Calculated properties

- AlNiCdO4 (C2/c): r²SCAN (remark: the magnetic order is undecided) maximum on-site magnetic moment 0.87 μ_B, spontaneous magnetization 0.00 T, energy gain of the FM state over the most stable alternative spin configuration -1 meV per magnetic atom
- GaNi16Mg7O32 (I-42m): r2SCAN+U (remark: the magnetic order is undecided) maximum on-site magnetic moment 1.11 μ_B, spontaneous magnetization 0.35 T, magnitude of the spin polarisation P at the Fermi energy 100 %, energy gain of the FM state over the most stable alternative spin configuration 6 meV per magnetic atom
- Y12Ni6Sb (Im-3): r²SCAN (remark: the magnetic order is undecided) maximum on-site magnetic moment 0.05 μ_B, spontaneous magnetization 0.03 T, magnitude of the spin polarisation P at the Fermi energy 18 %
- Co(SCN)2 (cobalt thiocyanate) (C2/m): r2SCAN+U maximum on-site magnetic moment 2.49 μ_B, spontaneous magnetization 0.00 T, energy gain of the FM state over the most stable alternative spin configuration -3 meV per magnetic atom; vs measured: ordered moment 3.02 μB (for Co, at 1.5 K, by neutron diffraction, on a powder)
- Fe5Ni4 (I4/mmm): r²SCAN maximum on-site magnetic moment 3.00 μ_B, spontaneous magnetization 1.95 T, magnitude of the spin polarisation P at the Fermi energy 32 %, energy gain of the FM state over the most stable alternative spin configuration 103 meV per magnetic atom
- FeSiAsO6 (P-31c): HSE maximum on-site magnetic moment 4.14 μ_B, spontaneous magnetization 0.00 T, energy gain of the FM state over the most stable alternative spin configuration -18 meV per magnetic atom
- ReV8Bi7O32 (P1): HSEsol (remark: the magnetic order is undecided) maximum on-site magnetic moment 1.33 μ_B, spontaneous magnetization 0.07 T, energy gain of the FM state over the most stable alternative spin configuration 17 meV per magnetic atom
- FeZn (P4/nmm): r²SCAN maximum on-site magnetic moment 2.75 μ_B, spontaneous magnetization 0.00 T, magnitude of the spin polarisation P at the Fermi energy 0.00 %, energy gain of the FM state over the most stable alternative spin configuration -54 meV per magnetic atom
- Co6UGe6 (P6/mmm): r²SCAN maximum on-site magnetic moment 1.86 μ_B, spontaneous magnetization 0.19 T, magnitude of the spin polarisation P at the Fermi energy 19 %, energy gain of the FM state over the most stable alternative spin configuration 8 meV per magnetic atom
- NpMg3N4 (P2/c): r²SCAN maximum on-site magnetic moment 1.09 μ_B, spontaneous magnetization 0.00 T, energy gain of the FM state over the most stable alternative spin configuration -12 meV per magnetic atom
- Zr2Y3N4 (P-3m1): r2SCAN+D4 maximum on-site magnetic moment 0.12 μ_B, spontaneous magnetization 0.00 T, magnitude of the spin polarisation P at the Fermi energy 0.00 %
- GaPt4Fe3 (Pmmm): r²SCAN maximum on-site magnetic moment 3.32 μ_B, spontaneous magnetization 1.11 T, magnitude of the spin polarisation P at the Fermi energy 52 %, energy gain of the FM state over the most stable alternative spin configuration 19 meV per magnetic atom
- MnIr8As23 (Pm): r²SCAN maximum on-site magnetic moment 3.49 μ_B, spontaneous magnetization 0.00 T, energy gain of the FM state over the most stable alternative spin configuration -91 meV per magnetic atom
- SnLa3 (Pm-3m): r²SCAN (remark: the magnetic order is undecided) maximum on-site magnetic moment 0.18 μ_B, spontaneous magnetization 0.08 T, magnitude of the spin polarisation P at the Fermi energy 8 %, energy gain of the FM state over the most stable alternative spin configuration 1 meV per magnetic atom
- Nb4CoSr23O32 (Cm): r²SCAN (remark: the magnetic order is undecided) maximum on-site magnetic moment 0.41 μ_B, spontaneous magnetization 0.00 T
- ZrHg (P4/mmm): r²SCAN (remark: the magnetic order is undecided) maximum on-site magnetic moment 0.50 μ_B, spontaneous magnetization 0.00 T, magnitude of the spin polarisation P at the Fermi energy 0.00 %, energy gain of the FM state over the most stable alternative spin configuration -2 meV per magnetic atom
- Mn6YGe6 (P6/mmm): r²SCAN maximum on-site magnetic moment 2.46 μ_B, spontaneous magnetization 0.00 T, magnitude of the spin polarisation P at the Fermi energy 0.00 %, energy gain of the FM state over the most stable alternative spin configuration -18 meV per magnetic atom; vs measured: ordered moment 1.98 μB (for Mn, 2 K, neutron diffraction)
- Ni3Fe2(SeO3)6·2H2O (P-1): r2SCAN+U+rVV10 maximum on-site magnetic moment 3.95 μ_B, spontaneous magnetization 0.00 T, energy gain of the FM state over the most stable alternative spin configuration -18 meV per magnetic atom
- RhBa (P-3m1): r²SCAN maximum on-site magnetic moment 0.43 μ_B, spontaneous magnetization 0.11 T, magnitude of the spin polarisation P at the Fermi energy 65 %, energy gain of the FM state over the most stable alternative spin configuration 15 meV per magnetic atom
- Gd2ICl5 (Pm): r²SCAN (remark: the magnetic order is undecided) maximum on-site magnetic moment 6.98 μ_B, spontaneous magnetization 0.70 T, energy gain of the FM state over the most stable alternative spin configuration 0.0 meV per magnetic atom
- L12 Co3Ta (Pm-3m): r²SCAN maximum on-site magnetic moment 0.84 μ_B, spontaneous magnetization 0.45 T, magnitude of the spin polarisation P at the Fermi energy 92 %, energy gain of the FM state over the most stable alternative spin configuration 25 meV per magnetic atom
- Al20NiY11O48 (F222): r²SCAN (remark: the magnetic order is undecided) maximum on-site magnetic moment 1.95 μ_B, spontaneous magnetization 0.04 T, energy gain of the FM state over the most stable alternative spin configuration 0.0 meV per magnetic atom
- MgCdFe2Ti2P6O24 (R3): r2SCAN+U maximum on-site magnetic moment 4.02 μ_B, spontaneous magnetization 0.00 T, energy gain of the FM state over the most stable alternative spin configuration -17 meV per magnetic atom
- TiTbGe (I4/mmm): r²SCAN (remark: 4f moments left out) maximum on-site magnetic moment 1.02 μ_B, spontaneous magnetization 0.35 T, magnitude of the spin polarisation P at the Fermi energy 34 %, energy gain of the FM state over the most stable alternative spin configuration 90 meV per magnetic atom; vs measured: TiTbGe (P4/nmm): ordered moment 9 μB (for Tb, 2 K, neutron powder diffraction)